1. Al2PAs in Cm: DFT-PBE bulk modulus 75 GPa
2. tin monocarbide in No. 186: PET-MAD-S 1.6 (machine-learned potential) bulk modulus 135 GPa
3. cadmium mercury zinc telluride CdHg4ZnTe6 in No. 8: Stillinger-Weber (force field) bulk modulus 44 GPa
4. Co2AlNi intermetallic in No. 187: EAM (force field) (remark: doubtful: it relaxed to a cell whose proportions differ from the given one's by over 8%) bulk modulus 120 GPa
5. zinc-blende indium monophosphide: GFN1-xTB (tight binding) bulk modulus 68 GPa; vs expt.: bulk modulus = 71 GPa (from measured elastic constants)
6. B2 PdZn in Pm-3m: PET-MAD-S 1.6 (machine-learned potential) bulk modulus 133 GPa
7. tritin tetranitride in No. 220: PET-OMAD-S (machine-learned potential) bulk modulus 96 GPa; vs expt.: Sn3N4 (γ, spinel, Fd-3m): bulk modulus = 149 GPa (equation of state)
8. CoAl2 intermetallic in No. 139: DFT-PBEsol bulk modulus 152 GPa
9. potassium iodide in No. 225: DFT (LDA) bulk modulus 16 GPa; vs expt.: bulk modulus = 12.2 GPa (adiabatic)
10. cadmium zinc scandium oxide CdZnSc4O8 in No. 216: MACE-MPA-0+D3(BJ) (machine-learned potential) bulk modulus 156 GPa
11. Sn2Ge5Si5 in No. 156: GFN1-xTB (tight binding) bulk modulus 70 GPa
12. TaGe in Fm-3m: DFT-PBEsol bulk modulus 166 GPa